Calculated properties

[LAK] Li2PtH4 (I4/mmm), neutral platinum monovacancy (V_Pt), supercell size: 28 atoms: computed widest gap near the Fermi level = 1.880 eV, computed gap between filled and empty levels = 1.880 eV
[GGA-PBE] CeB6 (Pm-3m), neodymium dopant on a cerium site (Nd_Ce), site fraction 1/4: density of states within about 0.4 eV of the Fermi level = 0.752 states/eV per atom, largest spin moment on one atom = 3.105 μB
[revPBE] rock-salt HfN (Fm-3m): density of states within about 0.4 eV of the Fermi level = 0.316 states/eV per atom
[GGA-PBEsol] ordered Hf0.5Ti0.5CuGe (I4mm), (1 0 0) surface plane, 3.7 Å thick film: mean distance to the nearest neighbour = 2.521 Å, distance between the film's outermost nuclei = 2.530 Å, shortest distance between two atoms = 2.461 Å
[GGA-PBEsol] CdHgTe2 (P-4m2), neutral Hg interstitial, 32-atom cell, from the pure elements (remark: doubtful): defect formation energy = 1.15 eV
[GGA-PBEsol] strontiofluorite (SrF2), (1 1 0) surface plane, 4.1 Å thick film: computed smallest direct gap = 5.952 eV
[HSE] ordered BaZr0.5Ti0.5O3 (Fm-3m), nitrogen dopant on an oxygen site (N_O), doped with 16.7% nitrogen: computed widest gap near the Fermi level = 1.499 eV, computed gap between filled and empty levels = 0.000 eV, net spin moment of the cell = 1 μB, largest spin moment on one atom = 0.711 μB; vs expt.: undoped BaZr0.5Ti0.5O3 (alloy, Pm-3m): band gap 3.3 eV (diffuse reflectance)
[GGA-PBE] IrCu (P4/mmm): computed band gap = 0.00 eV
[GGA-PBE] ordered In0.25Ga0.25Al0.5Sb (R3m), (11-20) surface plane, 6.6 Å thick film: computed band gap = 0.00 eV
[SevenNet-0 (machine-learned potential)] ordered Ta0.5Nb0.5As0.5P0.5 (Imm2) (remark: without LO-TO splitting): top optical phonon = 315 cm-1
[LDA] CdI2-type PtSe2, atomically thin sheet, 1-layer: ionization energy = 5.88 eV
[MACE-MPA-0+D3(BJ) (machine-learned potential)] ordered Sn0.5Si0.5O2 (Cmmm), (0 1 0) surface plane, 12.9 Å thick film: surface energy = 1.47 J/m2